formula  symmetry  case  method  remark  result  expt.
Cd3 S2 Se4 Zn3  P3m1, #156  neutral antisite Cd on the Zn sublattice (next to 3 S and 1 Se), periodic cell with 48 atoms  DD-RSH-CAM  -  theoretical largest energy gap near the Fermi level 2.265 eV; theoretical electronic gap between occupied and empty levels 2.265 eV  -
Al1 V5 (100) surface  Cmmm, #65  4.3 Å thin film  DFT (LDA)  -  density of states N(E) averaged over approximately EF ± 0.2 eV 1.274 states/eV per atom  -
Ca1 Ge1 N4 Si1 Zn1  I4̄, #82  -  DFT-PBEsol  -  θD from elastic constants 539.2 K  -
Al3 In3 P5 Sb1  P3m1, #156  Ge on the Al site (site 2 of 3), 1 of 12 replaced  r2SCAN+SOC  -  density of states N(E) averaged over approximately EF ± 0.4 eV 0.077 states/eV per atom  -
Mn5Si3-type Y₅Si₃  -  Cu on the Si site, 1 of 12 replaced  HSEsol  -  density of states N(E) averaged over approximately EF ± 0.4 eV 0.531 states/eV per atom  -
As1 Nd1 O1 Zn1  P4/nmm, #129  -  DFT (r2SCAN)  -  magnetic moment 0.75 μ_B/atom  -
Ag1 Al3 Ta2  P6₃/mmc, #194  neutral antisite Al on the Ag sublattice, 36-atom cell, chemical potentials of the pure elements  PET-OMAD-S (machine-learned potential)  -  ΔEf -0.10 eV  -
ZrCuSiP  P4/nmm  (100) surface, 3.6 Å film  DFT (LDA)  -  workfunction 4.83 eV  -
Sr2MnGe2O7  P-421m  -  DFT (r2SCAN)  -  lattice parameter along the a axis 8.281 Å; lattice constant c 5.317 Å  a = 8.287, c = 5.319 Å (295 K, powder XRD)
Co2Pt2Ni3  R-3m  -  DFT (r2SCAN)  -  magnetic moment 0.98 μ_B/atom  -
TiS5  Cmcm  sheet, 3 layers  r2SCAN+D3(BJ)  -  mean NN distance 2.250 Å; thickness t measured between outermost atomic centres 17.61 Å; mean layer spacing 6.408 Å  -
Ca6Mg5Al  C2/m  neutral Ca vacancy (next to 2 Al, 6 Ca and 6 Mg), 24-atom cell  DFT (r2SCAN)  -  density of states N(E) averaged over approximately EF ± 0.4 eV 0.700 states/eV per atom  -
In2GaP2As  Cm  -  hybrid DFT (HSE06)  -  theoretical largest energy gap near the Fermi level 1.191 eV; theoretical electronic gap between occupied and empty levels 1.191 eV  -
ordered In₁.₅Al₀.₅NP  Amm2, #38  neutral missing Al atom, 32-atom cell, chemical potentials of the pure elements  hybrid DFT (HSE06)  doubtful: it includes the strain energy of another functional's geometry  ΔEf 4.16 eV  -
ordered In₀.₆Ga₀.₄P₀.₂As₀.₈  Imm2, #44  -  MACE-MPA-0 (machine-learned potential)  -  volume per atom 26.7 A^3/atom  -
HgSbP  P3m1  S substituting for P, 1 in 24  GAM  -  density of states N(E) averaged over approximately EF ± 0.4 eV 0.298 states/eV per atom  -
Hf5 Si3  P6₃/mcm, #193  W on the Si site, 1 of 12 replaced  optB88-vdW  doubtful: it includes the strain energy of another functional's geometry  substitution energy 2.77 eV  -
Pt1 Se6 Sn2  P3̄1m, #162  two-dimensional (2D) nanosheet, 2-layer stack  r2SCAN+rVV10  -  ionization potential (IP) 6.21 eV  -
Al1 La3 Mn1 S7  P6₃, #173  Lu on the La site, 1 of 6 replaced  PET-OMat-S (machine-learned potential)  not the ground state  substitution energy 0.82 eV  -
Mg1 Rh4 Zr3 (112̄0) surface  R3̄m, #166  6.8 Å thin film  DFT (r2SCAN)  -  density of states N(E) averaged over approximately EF ± 0.2 eV 0.657 states/eV per atom  -
Ga2 Ti1  I4₁/amd, #141  -  hybrid DFT (HSE06)  doubtful: it includes the strain energy of another functional's geometry  formation energy per atom -0.49 eV/atom  -
Hf3TaSe8  -  neutral Ta-on-Hf antisite (site 2 of 2) in a sheet, 36-atom cell  r2SCAN+D3(BJ)  -  density of states N(E) averaged over approximately EF ± 0.4 eV 0.267 states/eV per atom  -
Sc3HfCu2  P4/mmm  neutral Sc-on-Hf antisite, 24-atom cell  N12  -  density of states N(E) averaged over approximately EF ± 0.4 eV 1.119 states/eV per atom  -
Ge1 Ir1  Pnma, #62  -  r2SCAN+D3(BJ)  -  formation energy per atom -0.34 eV/atom  formation enthalpy = -66.21 kJ/mol, or -0.3431 eV/atom (direct synthesis calorimetry)